Simulation summary

Formula	Symmetry	Case	Theory	Remark	Result	experiment
monoclinic Cd2BaCs2Se4	C2/m	fixed Cs2BaCd2Te4 cell	TASK	-	theoretical min. direct gap 2.971 eV	-
CoSCl	C2/m	-	MS-B86bl	doubtful: it includes the strain energy of another functional's geometry	formation energy per atom -0.50 eV atom⁻¹	-
tetragonal SnLu2O	P4/nmm	-	DFT (r2SCAN)	-	theoretical E_g 0.00 eV	-
tetragonal Ni2Ba3O6	I4/mmm	(100) in-plane biaxial strain of -2.4%	DFT (r2SCAN)	doubtful: two programs disagree under PBEsol	strain energy per atom 9.366 meV/atom	-
beta-tellurium(IV) oxide	-	(001) in-plane biaxial strain of -3%	r²SCAN+D3(BJ)	-	cell volume per atom 14.7 Å³ per atom	unstrained TeO2 (Pbca): volume = 15.36 Å³/atom (diffraction)
cubic IrCo3Ti4P4	P-43m	fixed Ti4Co3IrAs4 cell	evGW0@r²SCAN	-	theoretical min. direct gap 1.774 eV; median ħω of optical transitions 4.133 eV	-
tetragonal GaCuNi2	P4/mmm	fixed Ni2CuSn cell	DFT (r2SCAN)	doubtful	⟨v_F⟩ 3.167 10⁵ m/s	-
orthorhombic SnBa3O4	Amm2	-	SevenNet-0 (machine-learned potential)	without LO-TO splitting	highest-frequency Γ mode without LO–TO splitting 433 cm⁻¹	-
double perovskite strontium yttrium tantalate	-	P = 4 GPa	DFT (r2SCAN)	-	theoretical E_g 4.45 eV	Sr2YTaO6 (P21/c) at ambient pressure: optical gap = 4.7 eV (at room temperature, from the onset of optical absorption)
TlAgMnSnBr6	R3	-	PBEsol+SOC	-	net spin moment 0.50 μB/atom	-
hexagonal Mo2NbSe4Te2	P-6m2	uniaxial strain ε = +0.8% along [11-20]	TM	-	density of states within about 0.2 eV of the Fermi energy 0.396 states/eV per atom; spin polarization ratio near the Fermi energy -1.95 %; maximum spin magnetic moment on a single atom 0.270 μ_B	-
tetragonal AlCd5Ag4	P4/mmm	-	MACE-MPA-0 (machine-learned potential)	-	elastic modulus C44 8.67 GPa; Poisson's ratio from the Hill-averaged bulk and shear moduli 0.411; v_L (polycrystal) 2.941 km/s; transverse elastic wave velocity in the polycrystal 1.143 km/s; Debye characteristic temperature from elastic data 143.0 K	-